| Compound | Symmetry | Case | Theory | Remark | Result | lab value |
|---|---|---|---|---|---|---|
| AgMn2GaTe4 | I-42m | - | HSE06 | - | calculated smallest direct gap 2.188 eV; max. atomic spin moment ms 4.598 μB | - |
| Mo4WRu | P4/mmm, #123 | - | TPSS | - | electronic DOS in a window of about ±0.2 eV centered on the Fermi energy 0.998 states/eV per atom | - |
| KC2S2 | I4/mmm, #139 | - | r2SCAN+D3(BJ) | - | mh* (harmonic average over directions) 1.119 m₀ | - |
| ScRhAu2 | P4/mmm, #123 | -1.5% strain applied along the [110] axis | HSE06 | - | electronic DOS in a window of about ±0.2 eV centered on the Fermi energy 0.111 states/eV per atom; strain energy Es 1.389 meV per atom; stress along the uniaxial loading direction (positive for tension) -2.276 GPa | - |
| Cu3Ag | Cmmm | - | HSE06 | - | lowest zone-center optical phonon frequency (negative if imaginary) 70.80 cm-1 | - |
| IrPdCuGa | F-43m, #216 | under 5 GPa pressure | optPBE-vdW | - | electronic DOS in a window of about ±0.2 eV centered on the Fermi energy 0.358 states/eV per atom; Fermi-surface average of vF 5.623 10⁵ m/s | - |
| Sr2Au4ZnAgAl4 | C2/m, #12 | under 2 GPa pressure | HSE06 | - | cell volume per atom 21 Å³ per atom | - |
| V8NiPd3 | C2/m, #12 | - | r²SCAN | - | ρ 8.142 g/cm3; average nearest-neighbor distance 2.560 angstrom; unit-cell parameter a 8.056 angstrom; lattice parameter b 6.583 angstrom; lattice parameter c 6.367 angstrom; cell angle beta (conventional cell) 108.4 deg | - |
| Fr2TlInI6 | Fm-3m, #225 | - | PBEsol+D3(BJ)-ATM+SOC | - | C44 3.61 GPa; Poisson's ratio (Voigt–Reuss–Hill average) 0.338; polycrystalline longitudinal sound velocity 2.198 km s⁻¹; polycrystalline transverse sound velocity 1.088 km s⁻¹; Debye temperature (elastic) 103.4 K | - |
| K3NbSeTe3 | R3m, #160 | - | r2SCAN+D3(BJ) | - | calculated smallest direct gap 1.316 eV | - |
| CsKPdH2 | I4mm, #107 | - | LDA | doubtful | mh* (harmonic average over directions) 1.837 m₀ | - |
| Zn3Ir | I4/mmm, #139 | - | MS2 | - | electronic DOS in a window of about ±0.2 eV centered on the Fermi energy 0.309 states/eV per atom; Fermi-surface average of vF 6.676 10⁵ m/s | - |
| full-Heusler TaFe2Al | - | under 8 GPa pressure | PBEsol | - | lowest zone-center optical phonon frequency (negative if imaginary) 228.6 cm-1; lattice thermal conductivity (κxx + κyy + κzz)/3 at 300 K 36.34 W/m-K; Tr(κL)/3 at 300 K with zero isotopic mass variance 36.70 W/m-K | - |
| Mg2Cd3Se5 | I-4m2, #119 | - | PET-OMat-S+D3(BJ) (machine-learned potential) | - | cell volume per atom 28 Å³ per atom | - |
| Co7In | Fm-3m | - | HSEsol | - | net magnetic moment μ 1.5 μB per atom | - |
| RbMgAuSe2 | Cmme, #67 | - | SOGGA | - | cell volume per atom 27 Å³ per atom | - |
| bromine(I) chloride | Cmcm, #63 | (100) biaxial strain, ε = -0.5% | rVV10 | doubtful: it relaxed to a cell whose proportions differ from the given one's by over 8% | cell volume per atom 28 Å³ per atom | - |
| Ba2EuCaMg2 | I4/mmm, #139 | - | MACE-MPA-0 (machine-learned potential) | not the ground state | cell volume per atom 42 Å³ per atom | - |
| Mg2Sn2PAs3 | C2, #5 | - | MGGAC | - | mh* (harmonic average over directions) 0.331 m₀ | - |
| SrNiLiGa | R3m, #160 | - | PBEsol | - | lowest zone-center optical phonon frequency (negative if imaginary) 80.04 cm-1 | - |
| Ta5W | C2/m, #12 | - | HSE12s | - | cell volume per atom 18 Å³ per atom | - |
| PSN | P4/mmm, #123 | - | r2SCAN+rVV10 | doubtful | electron effective mass m* 0.47 m₀ | - |
| SrTl2O2 | R-3m, #166 | - | rev-vdW-DF2 | - | cell volume per atom 21 Å³ per atom | - |
| Cu2ZnSiS2Se2 | Fmm2, #42 | (001) biaxial strain, ε = -2% | MACE-MPA-0 (machine-learned potential) | - | strain energy Es 3.927 meV per atom; average in-plane stress (tensile positive) -1.594 GPa | - |
| CdAlSiN3 | P2_1, #4 | - | GW (G₀W₀@HSE06) | - | calculated smallest direct gap 4.694 eV | - |
| lithium aluminum diselenide | P-4m2, #115 | - | LDA | - | calculated smallest direct gap 2.109 eV | LiAlSe2 (Pna21): band gap 3.6 eV (powder, optical band gap) |
| Ti2CN4 | P-3m1 | - | vdW-DF | - | calculated smallest direct gap 1.401 eV | - |
| TaPt5 | Cmmm | at 4 GPa | r²SCAN | - | cell volume per atom 15 Å³ per atom | - |
| VCo5 | Cmmm, #65 | - | r²SCAN | doubtful | electronic DOS in a window of about ±0.4 eV centered on the Fermi energy 0.861 states/eV per atom; spin polarization ratio near the Fermi energy -57.48 %; max. atomic spin moment ms 1.795 μB | - |
| HfZrSi2As2 | P4mm, #99 | in the HfZrGe2As2 lattice | r²SCAN | - | phonon-limited basal-plane resistivity at 300 K 18.36 μΩ·cm; phonon-induced electrical resistivity in the c direction at 300 K 90.63 μΩ·cm; total EPC strength λ 0.525; electron mean free path λ (300 K) 6.835 nm | - |
| BaAuZnGe2 | I4mm, #107 | - | PBEsol | - | (ρλ)_ab 21.98 10⁻¹⁶ Ω m²; ρλ product along [001] 20.29 10⁻¹⁶ Ω m²; Poisson's ratio (Voigt–Reuss–Hill average) 0.291; polycrystalline longitudinal sound velocity 3.721 km s⁻¹; polycrystalline transverse sound velocity 2.021 km s⁻¹; Debye temperature (elastic) 240.3 K | - |
| Sc2SeTe | R3m, #160 | - | TPSS | - | electronic DOS in a window of about ±0.2 eV centered on the Fermi energy 0.696 states/eV per atom; Fermi-surface average of vF 2.820 10⁵ m/s | - |